DFT results

Within PBEsol, MgCdZnSe$_{3}$ [P3m1] is found to have a density of 5.967 g/cc, an average nearest-neighbor distance of 2.703 Å, a unit-cell edge length a of 3.857 Å, a lattice parameter c of 9.483 Å and a mean distance d$_{avg}$ of the 6 nearest atoms from the Se site of 2.732 Å.

Zr$_{3}$S [R$\bar{3}$c] was studied in PBE, where its atomic volume equals 21.9 Å^3/atom.

Within PBE, a freestanding sheet of NbWMo$_{2}$S$_{5}$Se$_{3}$ (-2% equibiaxial in-plane strain) (remark: doubtful) is found to have a vacuum work function of 5.55 eV.

Within LAK, rutile HfO2 [P42/mnm] is found to have an effective mass of electrons of 0.78 m_e.

A sheet of Zr2Sn2SSe7 was studied in PBEsol, where its vacuum work function equals 5.86 eV.

In experiments on Al (Fm-3m), the shear modulus is 26 GPa (fcc) and the Young's modulus is 71 GPa (face-centered cubic). fcc Al (initial structure: R$\bar{3}$m) was studied in PBE, where its DOS within ~0.2 eV of E$_{F}$ equals 0.412 states/eV per atom, its average band velocity magnitude at E$_{F}$ equals 14.34 10⁵ m/s, its shear modulus (VRH average) equals 28.00 GPa, its Young's modulus (Voigt–Reuss–Hill average) equals 75.10 GPa and its energy relative to hcp equals -29.73 meV atom⁻¹.

Within PBEsol, LiPtAgGa [F$\bar{4}$3m] is found to have a density of 10.69 g/cc, an average nearest-neighbor distance of 2.676 Å, a unit-cell edge length a of 6.179 Å and a mean distance d$_{avg}$ of the 8 nearest atoms from the Li site of 2.676 Å.

When unstrained BiSbO4 (C2/c) is measured, the static permittivity is 19.3 (powder, microwave dielectric measurement). BiSbO$_{4}$ [Cmmm] (-1.6% biaxial strain parallel to (001)) was studied in PBEsol, where its ε(0) equals 21.0.

Within TPSS, α-NaS (remark: doubtful: it includes the strain energy of another functional's geometry) is found to have a relative energy vs. the P63/mmc polymorph of 4.23 meV atom⁻¹.

Experiment gives Pd (Fm-3m) a bulk modulus of 189 GPa (isothermal). Within PBE, Pd [Fm$\bar{3}$m] is found to have a K$_{0}$ of 173 GPa.

Within r2SCAN+rVV10, Ge9Si2C5 [Pm] (remark: doubtful: it relaxed to a cell whose proportions differ from the given one's by over 8%) is found to have a DOS within ~0.4 eV of E$_{F}$ of 0.195 states/eV per atom.

Within rev-vdW-DF2, MnBr$_{2}$ [C2/m] (under 1.5 GPa pressure) is found to have an atomic volume of 24.7 Å^3/atom.

ZnSnF$_{6}$ [Pm] was studied in PBE+D3(BJ), where its minimum first-shell coordination distance d$_{min}$ of Sn equals 1.967 Å and its first-shell Sn bond distance (max.) equals 2.117 Å.

Within LDA, Al$_{3}$Ni$_{2}$ [R$\bar{3}$m] is found to have a theoretical band gap of 0.00 eV.

Within LDA, HfTaSi$_{2}$ [P4/mmm] is found to have an atomic volume of 17.1 Å^3/atom.

Within PBEsol, YSc$_{2}$InP$_{4}$ [I4/mmm] is found to have a K$_{0}$ of 94 GPa.